{"formula": "elpasolite F6FeKRb2", "xc": "MACE-MPA-0+D3(BJ) (machine-learned potential)", "volume per atom [Å³ per atom]": 17.9, "experimental value": "volume = 17.44 Å³/atom (293 K, diffraction)"}
{"formula": "AlInN3Sc", "sg": "P3m1", "case": "-0.5% (0001) biaxial strain", "xc": "WC", "calculated smallest valence-to-conduction band gap at the same k-point [eV]": 2.149}
{"formula": "TiW3CN3", "sg": "P3m1", "xc": "PET-OMat-S (machine-learned potential)", "heat of formation [eV per atom]": -0.45}
{"formula": "SrC2N2S2", "sg": "C2/c", "case": "-1.6% uniaxial strain along [010]", "xc": "LAK", "calculated band gap Eg [eV]": 4.18}
{"formula": "TaNbP2", "sg": "Pc", "case": "Pc order with 75% unlike pairs", "xc": "WC", "remark": "doubtful: it includes the strain energy of another functional's geometry", "relative energy taking the Pc atomic ordering with 38% unlike-species pairs as zero [meV per atom]": -0.111}
{"formula": "Se2SnZn", "case": "2D slab, cell parameters taken from SnZnS2", "xc": "PBEsol+D3(BJ)", "remark": "doubtful", "ionization potential [eV]": 4.58}
{"formula": "bcc elemental tin", "xc": "PBE+D2", "density of states within about 0.2 eV of the Fermi energy [states/eV per atom]": 0.599, "average Fermi velocity [10⁵ m/s]": 14.32, "ΔE with respect to the β-tin structure [meV per atom]": -0.420}
{"formula": "cuprite (red copper oxide)", "case": "+4.5% (001) biaxial strain", "xc": "PBE", "calculated density [g cm⁻³]": 5.895, "average nearest-neighbor distance [angstrom]": 1.877, "minimum distance from Cu to its nearest neighbors [angstrom]": 1.877, "distance from copper to the furthest atom in its first coordination sphere [angstrom]": 1.877, "ε⊥ (normal to the (001) plane) [%]": -7.701, "experimental value": "unstrained Cu2O (Pn-3m): density = 6 g/cm³ (293 to 298 K)"}
{"formula": "δ-YH2", "sg": "Fm-3m", "xc": "PBEsol", "volume per atom [Å³ per atom]": 11.4, "experimental value": "volume = 12.02 Å³/atom (diffraction)"}
{"formula": "Al3Ir2Mn3", "sg": "P-6m2", "case": "-1% [0001] uniaxial strain", "xc": "PBE", "a-axis lattice constant [angstrom]": 4.255, "c-axis length [angstrom]": 7.725, "calculated density [g cm⁻³]": 8.642, "average nearest-neighbor distance [angstrom]": 2.490, "minimum distance from Al to its nearest neighbors [angstrom]": 2.456, "distance from aluminum to the furthest atom in its first coordination sphere [angstrom]": 2.801}
{"formula": "IO6Pb2Rb", "sg": "Fm-3m", "xc": "r2SCAN", "remark": "doubtful", "hole eff. mass (directional harmonic avg.) [mₑ]": 2.863}
{"formula": "Al2InGa3N3As3", "sg": "P31m", "xc": "LDA", "volume per atom [Å³ per atom]": 16.6}
{"formula": "CaF4OV", "sg": "Fdd2", "xc": "PBE+U", "maximum site-projected spin moment [μB]": 1.050}
{"formula": "BaSr2Zr3O9", "sg": "P-3m1", "xc": "r2SCAN", "lowest zone-centre optic mode frequency (negative when imaginary) [cm⁻¹]": -127.5}
{"formula": "InN3Sc2", "sg": "I4/mmm", "xc": "PBE", "heat of formation [eV per atom]": -1.14}
{"formula": "YAl2N3", "sg": "Cmc21", "case": "-2% uniaxial strain along [010]", "xc": "PBEsol", "volume per atom [Å³ per atom]": 12.3}
{"formula": "AlIn2N3", "sg": "Imm2", "case": "-3.6% [001] uniaxial strain", "xc": "PBE", "volume per atom [Å³ per atom]": 14.1}
{"formula": "PtS4Zr", "case": "2D slab, +2% in-plane uniaxial strain perpendicular to the shortest lattice vector, other dimensions fixed", "xc": "SevenNet-0 (machine-learned potential)", "lowest zone-centre optic mode frequency (negative when imaginary) [cm⁻¹]": 35.28}
{"formula": "Ti2Ag", "sg": "I4/mmm", "xc": "r2SCAN", "density of states within about 0.2 eV of the Fermi energy [states/eV per atom]": 0.594, "average Fermi velocity [10⁵ m/s]": 3.805}
{"formula": "rutile tin(IV) oxide", "sg": "P4_2/mnm", "xc": "HSE06", "calculated band gap Eg [eV]": 2.37, "experimental value": "band gap = 3.54 eV (rutile, 298 K, direct)"}
{"formula": "wurtzite-derived zinc silicon nitride", "xc": "PBE", "calculated density [g cm⁻³]": 4.772, "average nearest-neighbor distance [angstrom]": 1.828, "a-axis lattice constant [angstrom]": 5.283, "b [angstrom]": 6.310, "c-axis length [angstrom]": 5.073, "average distance from the Si site to its 4 nearest neighbors [angstrom]": 1.759, "experimental value": "a = 5.246, b = 6.28, c = 5.022 Å (powder XRD, on the paper's own axes)"}
{"formula": "GaSbTi6", "sg": "P-6m2", "case": "under 10 GPa", "xc": "r2SCAN", "a-axis lattice constant [angstrom]": 5.651, "c-axis length [angstrom]": 4.587, "calculated density [g cm⁻³]": 6.266, "average nearest-neighbor distance [angstrom]": 2.806, "minimum distance from Sb to its nearest neighbors [angstrom]": 2.819, "distance from antimony to the furthest atom in its first coordination sphere [angstrom]": 2.826}
{"formula": "ordered Cd0.5Hg0.5S", "sg": "Cm", "case": "+1% [100] uniaxial strain", "xc": "r2SCAN", "hole eff. mass (directional harmonic avg.) [mₑ]": 0.218, "ΔE vs. the undeformed cell [meV per atom]": 0.327, "σ_uniaxial (tensile > 0) [GPa]": 0.466}
{"formula": "Ag2I3", "sg": "R-3c", "xc": "PBE", "density of states within about 0.2 eV of the Fermi energy [states/eV per atom]": 1.139}
{"formula": "AlH4Th2", "sg": "I4/mcm", "xc": "r2SCAN", "heat of formation [eV per atom]": -0.51}
{"formula": "rock-salt GeC", "sg": "Fm-3m", "xc": "r2SCAN", "volume per atom [Å³ per atom]": 10.3}
{"formula": "NbNiSi", "sg": "F-43m", "case": "under 3 GPa", "xc": "PET-OMAD-S (machine-learned potential)", "remark": "without LO-TO splitting", "top zone-centre optical mode [cm⁻¹]": 310}
{"formula": "ordered Sn0.5Ge0.5Bi2S4", "sg": "C2/m", "xc": "rVV10", "remark": "without LO-TO splitting", "top zone-centre optical mode [cm⁻¹]": 251}
{"formula": "CoAl", "sg": "C2/m", "case": "-2% biaxial strain in the (010) plane", "xc": "PBE", "density of states within about 0.2 eV of the Fermi energy [states/eV per atom]": 0.675, "spin polarization around the Fermi energy [%]": -21.44, "maximum site-projected spin moment [μB]": 0.557, "ΔE vs. the undeformed cell [meV per atom]": 10.09, "direction-averaged in-plane stress σip (positive for tension) [GPa]": -6.804}
{"formula": "LaRhAs", "sg": "I41md", "case": "+1.5% uniaxial strain along [110]", "xc": "PET-OMat-S (machine-learned potential)", "volume per atom [Å³ per atom]": 22.4, "experimental value": "unstrained LaRhAs (I41md): volume = 21.84 Å³/atom (diffraction)"}
{"formula": "polar orthorhombic zirconium(IV) oxide", "xc": "SevenNet-0 (machine-learned potential)", "volume per atom [Å³ per atom]": 11.8, "experimental value": "volume = 11.28 Å³/atom (diffraction)"}
{"formula": "NaLaTa2O6", "sg": "P4/mmm", "case": "-2% biaxial strain in the (110) plane", "xc": "PBE", "calculated band gap Eg [eV]": 0.00}